Within r²SCAN, a Pb-for-Sn substitution in MgAg2Sn in P4/mmm (1/8 substitution) is found to have a unit-cell parameter a of 4.295 Å, a unit-cell edge length c of 4.232 Å, an average distance from the dopant site to its 12 nearest neighbors of 3.061 Å and a relative change in volume per atom of 0.724 %.
A Ca-for-Mg substitution in zinc-blende magnesium selenide (1/27 substitution) was studied in r²SCAN, where its unit-cell parameter a equals 5.970 Å, its average distance from the dopant site to its 4 nearest neighbors equals 2.776 Å and its relative change in volume per atom equals 1.151 %.
In4Al3As4Sb3 in R3m was studied in r²SCAN, where its unit-cell parameter a equals 4.328 Å and its unit-cell edge length c equals 74.58 Å.
Within r²SCAN, a La-for-Sr substitution in SrMgPt2Zn in I-4m2 (1/5 substitution) is found to have a unit-cell parameter a of 4.162 Å, a unit-cell edge length c of 11.78 Å, an average distance from the dopant site to its 16 nearest neighbors of 3.408 Å and a relative change in volume per atom of -0.298 %.
Within r²SCAN, Zr8Ti15VMo8 in I4mm is found to have a unit-cell parameter a of 9.122 Å and a unit-cell edge length c of 13.81 Å.
When ZrSi (Cmcm) is measured, a = 3.752, b = 9.9, c = 3.749 Å (powder, Debye-Scherrer X-ray diffraction, on the paper's own axes). When ZrSi (phase not stated) is measured, the density is 5.65 g/cm³ (X-ray). β-ZrSi in Cmcm was studied in r²SCAN, where its unit-cell parameter a equals 3.774 Å, its cell length b equals 9.945 Å, its unit-cell edge length c equals 3.756 Å, its density equals 5.622 g cm⁻³, its ⟨dNN⟩ equals 2.591 Å and its min. internuclear distance equals 2.438 Å.
Measurements on CeNi2 (Fd-3m) find a = 7.19 Å (Cu2Mg type (C15)). C15 CeNi2 was studied in GGA-PBEsol, where its unit-cell parameter a equals 7.062 Å.
Within r²SCAN, Ti4MnCo in P2/m is found to have a unit-cell parameter a of 4.220 Å, a cell length b of 4.229 Å, a unit-cell edge length c of 5.215 Å, a density of 5.956 g cm⁻³, a ⟨dNN⟩ of 2.561 Å and an avg. distance from Mn to its 8 NNs of 2.564 Å.
Within r²SCAN, a Ni-for-Pt substitution (site 1 of 2) in Ba6Pt2PdAu in R3 (1/6 substitution) is found to have a unit-cell parameter a of 7.903 Å, a unit-cell edge length c of 22.37 Å, an average distance from the dopant site to its 6 nearest neighbors of 3.157 Å and a relative change in volume per atom of -0.381 %.
Within r²SCAN, a Zr-for-Nb substitution in gallium niobate (GaNbO4) in I-4 (1/4 substitution) is found to have a unit-cell parameter a of 5.983 Å, a unit-cell edge length c of 8.595 Å, an average distance from the dopant site to its 4 nearest neighbors of 1.950 Å and a relative change in volume per atom of 2.235 %.
Experimentally, Mn (I-43m) has a = 8.912 Å (α, complex cubic, 298 K). Within r²SCAN, manganese (Mn) in I-43m (remark: doubtful) is found to have a unit-cell parameter a of 9.402 Å.
Au2GeBi2 in P-1 was studied in GGA-PBEsol, where its unit-cell parameter a equals 4.230 Å, its cell length b equals 6.310 Å, its unit-cell edge length c equals 9.252 Å, its density equals 12.81 g cm⁻³, its ⟨dNN⟩ equals 2.746 Å and its min. internuclear distance equals 2.584 Å.